Mn2Fe3 in C2/m, no. 12 / DFT-PBEsol / formation energy from the elements 0.07 eV per atom
Cd2HgZnS2Se2 in Aem2, no. 39 / PET-OMAD-S (machine-learned potential) / bulk modulus B 58 GPa
ZrTiBr2 in P3m1, no. 156, sheet, layer count 2 / DFT (LDA) (remark: doubtful) / WF 4.42 eV
CaMgSi, (11-20) film, about 9 Å thick (on the ordered crystal's own axes), with Cd for the outermost Mg / DFT-PBE / calculated bandgap 0.00 eV
Cu3Al2 in C2/m / DFT-PBEsol / formation energy from the elements -0.19 eV per atom [measured: Cu3Al2 (phase not stated): formation enthalpy -26.2 kcal/mol, or -0.227 eV/atom (298 K)]
HfTiO4 in P-421m, (100) surface, 7.0 Å film / DFT (LDA) / E_vac − E_VBM 7.87 eV
SnGe4Si in P3m1 / DFT-PBEsol (remark: without LO-TO splitting) / highest Γ-point phonon frequency 379 cm⁻¹
MgPb3I8 in P2/m, no. 10, sheet, layer count 2 / PBEsol+D3 / cleavage energy 0.25 J m-2
manganese disulfide in P-1, no. 2 / PET-OMat-S+D3(BJ) (machine-learned potential) / isotropic shear modulus μ (Hill approximation) 33.47 GPa / Hill-averaged Young's modulus 82.37 GPa / Poisson's ratio (Hill) 0.231
rutile vanadium dioxide(100) surface in P4_2/mnm, no. 136, 11.3 Å thin film / DFT-r2SCAN (remark: doubtful: it includes the strain energy of another functional's geometry) / surface energy γ 0.73 J m-2
ZrI2 in Pmn21, sheet, 1 layer / HSE06@PBE / E_vac − E_VBM 4.19 eV
Mg2Cd2Te3Se in C2, no. 5 / PBE+D3 / cell volume per atom 32.6 Å³ per atom
ScTlSe2(11-20) surface in R-3m, no. 166, 7.8 Å thin film / DFT-PBE / EA 3.42 eV
TiPtS2Se2 in P-3m1, no. 164 / vdW-DF-C09 / D(E) averaged from about 0.4 eV below to about 0.4 eV above EF 0.212 states/eV per atom
Ca3AsCl3 in Pm-3m, O substituting for Cl, 1 in 12 / DFT (LDA) / calculated widest band gap in the vicinity of the Fermi level 1.812 eV / calculated energy of the lowest unoccupied state relative to the highest occupied state 0.000 eV
LiAlO2 in P41212, (001) surface, 4.7 Å film / DFT-PBE / EA 2.56 eV
Fe9Co7 in Pm-3m, no. 221 / DFT (LDA) / D(E) averaged from about 0.4 eV below to about 0.4 eV above EF 0.608 states/eV per atom / near-EF spin polarization -43.84 % / maximum atom-resolved spin moment 2.840 μ_B
RbAuS(100) surface in Cmcm, no. 63, 6.6 Å thin film / PW91 / EA 2.39 eV
Pt3S2Se4 in C2/m, no. 12, sheet, layer count 2 / PBE+D3(BJ) / EA 4.60 eV
pyrite-type osmium disulfide in Pa-3, no. 205 / DFT-r2SCAN / cell volume per atom 15.0 Å³ per atom [measured: volume 14.79 Å³/atom (diffraction)]
Sn3SiO8 in Immm, no. 71, neutral V_O (next to 1 Si), 36-atom supercell, elemental reference states / WC (remark: doubtful: it includes the strain energy of another functional's geometry) / defect formation energy 3.56 eV
willemite-II silicon nitride in I-43d, no. 220, neutral V_Si, calculated in a cell of 28 atoms / TPSS / net μ_spin per cell 4 μ_B / maximum atom-resolved spin moment 0.468 μ_B
CsAuI2Cl in I4/mmm, no. 139 / DFT-PBEsol / orientationally averaged effective hole mass (harmonic average) 0.132 m₀ / maximum zone-centre vibrational frequency of the computational cell 325.6 cm⁻¹
HfSnSeSTe2, sheet / DFT-PBEsol / formation energy from the elements -0.61 eV per atom